Computed values

In the lab, PtGe (Pnma) shows a volume of 16.08 Å³/atom (diffraction). When MnP-type PtGe in Pnma is calculated with RPBE, the cell volume per atom is 17.2 Å³ per atom.
In the lab, Tl2Hg3S4 (C2/c) shows an optical gap of 2.05 eV (at an unstated temperature). We ran an optimally tuned hybrid with spin-orbit coupling on Tl2Hg3S4 in C2/c (on the r2SCAN+rVV10 structure) and found that its calculated electronic band gap is 2.33 eV.
We ran AM05 on Cr5Ge3 in I4/mcm and found that its heat of formation is -0.06 eV atom⁻¹.
When hexagonal La2O3 is calculated with AM05, the C33 is 130 GPa, the C44 is 61.4 GPa and the C66 is 41.9 GPa.
When CaZn2P2 in P-3m1 is calculated with r2SCAN0, the calculated smallest direct gap is 2.78 eV.
When L21 Ru2MnGa is calculated with BEEF-vdW, the spin magnetic moment of Mn is 2.72 μB.
Experimentally, Ni2MnSn (Fm-3m) has a formation enthalpy of -118.8 kJ/mol (298 K, direct reaction calorimetry). We ran HSEsol on full-Heusler Ni2MnSn and found that its heat of formation is -0.38 eV atom⁻¹.
Experiment gives V4O7 (P-1) a = 5.504 Å (four-circle X-ray diffraction, on the paper's own axes). We ran vdW-DF2 on V4O7 in P-1 and found that its a is 5.646 Å, its lattice parameter b is 6.925 Å, its c lattice constant is 7.135 Å, its α is 64.47 deg, its lattice parameter β is 70.74 deg and its γ is 75.36 deg.
Experiment gives Tl6SI4 (P4/mnc) a formation enthalpy of -595.1 kJ/mol (298 K, EMF). We ran PBE0 on Tl6SI4 in P4/mnc and found that its heat of formation is -0.67 eV atom⁻¹.
In the lab, ScIr (Pm-3m) shows a = 3.205 Å (CsCl type). We ran vdW-DF-cx on B2 ScIr in Pm-3m and found that its a is 3.193 Å.
Experiment gives Pt (Fm-3m) a = 3.924 Å (fcc). We ran optB86b-vdW on Pt and found that its a is 3.947 Å.
In experiments on VPt3 (I4/mmm), the volume is 14.36 Å³/atom (diffraction). We ran DFT-PBEsol on TiAl3-type VPt3 and found that its cell volume per atom is 14.4 Å³ per atom.
We ran r2SCAN0 on Heusler Ni2HfAl in Fm-3m and found that its cell volume per atom is 13.7 Å³ per atom.
We ran B3LYP on CsOH in Cmc21 and found that its calculated smallest direct gap is 4.05 eV.
When SbTeI (C2/m) is measured, the formation enthalpy is -55.9 kJ/mol (at 298 K, by electromotive force measurements). When SbTeI in C2/m is calculated with BEEF-vdW, the heat of formation is -0.24 eV atom⁻¹.
We ran DD-RSH-CAM with spin-orbit coupling on KV2O4(IO3)3 in Ima2 (on the r2SCAN structure) and found that its calculated smallest direct gap is 3.98 eV.